When Sr2MgSe3 (P-3m1) is calculated with r2SCAN meta-GGA (remark: without LO-TO splitting), the top optical phonon is 260 cm⁻¹.
We ran DFT (PBEsol) on ordered Al0.25In0.25Ga0.5P0.75As0.25 (Cm) (remark: without LO-TO splitting) and found that its top optical phonon is 435 cm⁻¹.
We ran DFT (PBEsol) on beta-Sn (I41/amd) (-2% biaxial strain in the (110) plane) (remark: without LO-TO splitting) and found that its top optical phonon is 135 cm⁻¹. Experiment gives unstrained Sn (beta-Sn, body-centred tetragonal, I41/amd) a highest zone-centre phonon of 125.1 cm⁻¹ (300 K, Raman scattering).
When SrCu2 (P6/mmm) is calculated with DFT-LDA (remark: without LO-TO splitting), the top optical phonon is 197 cm⁻¹.